Calculated properties

| compound | space group | case | theory | average volume per atom [Å³ per atom] | experimental value |
|---|---|---|---|---|---|
| AgNiP | F-43m, #216 | - | PET-OMat-S (machine-learned potential) | 15.2 | - |
| TlCl2Br | Cm, #8 | at 4.5 gigapascals | r2SCAN+rVV10 | 24.7 | - |
| MgGeO3 ilmenite | - | ε_[0001] = -3%, uniaxial | rigid-ion Morse (force field) | 9.7 | unstrained MgGeO3 (R-3): volume 9.67 Å³/atom (diffraction) |
| HRhO2 | Pmn21, #31 | - | LDA | 8.9 | - |